Simulation summary

crystal  symmetry  case  measured  theory  remark  calculated energy band gap [eV]
Sr2PdZnSi6  #8  15 GPa  -  rVV10  -  0.00
Cs2FI  R-3m  -  -  r2SCAN+D3(BJ)  -  4.13
ilmenite-type ZnSnO3  -  -  band gap 3.7 eV (powder, optical absorption)  HSE06@PBE  -  3.28
InAlSb2  #115  ε_biax = -1.5% in the (001) plane  -  GW (G0W0@PBE)  -  0.85
ZrSiO4  #216  -  ZrSiO4 (phase not stated): band gap 6.5 eV  GW (G0W0@LDA)  -  7.28
NbReS2Se2  #156  -  -  r2SCAN+rVV10  -  0.00
BaPbHf2O6  #123  ε_biax = +2.25% in the (110) plane  -  GLLB-SC  -  5.94
MgCd5Se6  #156  -  -  revPBE  -  0.85
orthorhombic BaTiO3  -  biaxially strained by +3.6% in the (001) plane, cell otherwise fixed  BaTiO3 (P4mm): band gap 3.1 eV (undoped, approximate)  PBEsol  -  2.19
Hf2Si3C5  #156  ε_biax = +3% in the (11-20) plane  -  LDA (VWN)  -  0.91
W3NbS4Te4  #156  ε_biax = -1.2% in the (0001) plane  -  r2SCAN+D3(BJ)  -  0.00
B2 ZrRu  -  20 GPa  -  revPBE  -  0.00
GeTiO4  #65  -  -  PBEsol  -  1.15
Sn3SeTe2  #164  ε_biax = -1.5% in the (0001) plane  -  r2SCAN  -  0.00
InGaAsP  Cm  -1% biaxial strain in the (010) plane  -  HSE06@PBE  -  0.89
HfZrSn2S8  #156  ε_biax = -0.8% in the (0001) plane  -  PBE+D3(BJ)  -  0.93
C14 Laves phase Be2Cr  -  -  -  RPBE  doubtful  0.00
BaSrHf2O6  #123  biaxially strained by +3% in the (110) plane, cell otherwise fixed  -  LDA  -  3.22
AlBN2  #51  -  -  LDA  -  2.51
Nb3V3Fe2  #160  using the Nb3V3Ru2 cell parameters  -  PBE  -  0.00
CsPbCl2Br perovskite  #123  -2% uniaxial strain parallel to [100]  unstrained CsPbCl2Br (alloy, Pnma): band gap 2.88 eV  GW (G0W0@PBE)  -  2.56
beta-LiAlH4  -  -  -  GW (G0W0@PBEsol)  -  5.48
Ga3PAs2  #156  -  -  HSE06@PBE  -  1.28
LuBa2Cu3O6  #123  ε_biax = -0.8% in the (001) plane  -  PBEsol  -  0.00